Computed values

HSE06 predicts that Al₃ScCaO₇ (P-1) has a theoretical band-gap energy of 6.3 eV.
r²SCAN predicts that CoRe₅N₂ (Pmm2) has a theoretical band-gap energy of 0.0 eV.
HSE06 predicts that zirconium digermanide (ZrGe₂) (Cmcm) has a theoretical band-gap energy of 0.0 eV. Experiment gives ZrGe2 (Cmcm) a band gap of 0 eV (oC12 (ZrSi2), a metal, no gap).
HSE06+D3 gives Mg₅SeS₄ (C2/m) a theoretical band-gap energy of 3.5 eV.
HSE06 gives SnMn₂O₆ (P4₂/mnm) a theoretical band-gap energy of 2.2 eV.
r²SCAN predicts that NiLa₂CaO₆ (P2₁/c) has a theoretical band-gap energy of 2.0 eV.
r2SCAN+U predicts that MoSr₃O₆ (R-3) has a theoretical band-gap energy of 3.0 eV.
r²SCAN gives Na15MgRh8F48 (P312) a theoretical band-gap energy of 0.0 eV.
HSE06 gives Bi₂Ba₂O₅ (Pbam) a theoretical band-gap energy of 1.7 eV.
r²SCAN predicts that MnPt (P4/mmm) has a theoretical band-gap energy of 0.0 eV. Measurements on MnPt (P4/mmm) find a band gap of 0 eV (metallic, no gap).
HSE06 predicts that Zn₃BaSe₄ (P3₁21) has a theoretical band-gap energy of 2.4 eV.
SCAN gives Be₂Si₂C₃ (P-4m2) a theoretical band-gap energy of 1.1 eV.
GW (G0W0@r2SCAN) gives InAlO3 (Pnma) (start: r²SCAN) a theoretical band-gap energy of 5.3 eV.
HSE06 gives LiKO (P4/nmm) a theoretical band-gap energy of 5.0 eV.
HSE06 predicts that SnBe₄SrO₇ (F-43m) has a theoretical band-gap energy of 6.0 eV.
r2SCAN+rVV10 predicts that Hg₂Mg₃Se₅ (I-4m2) has a theoretical band-gap energy of 1.0 eV.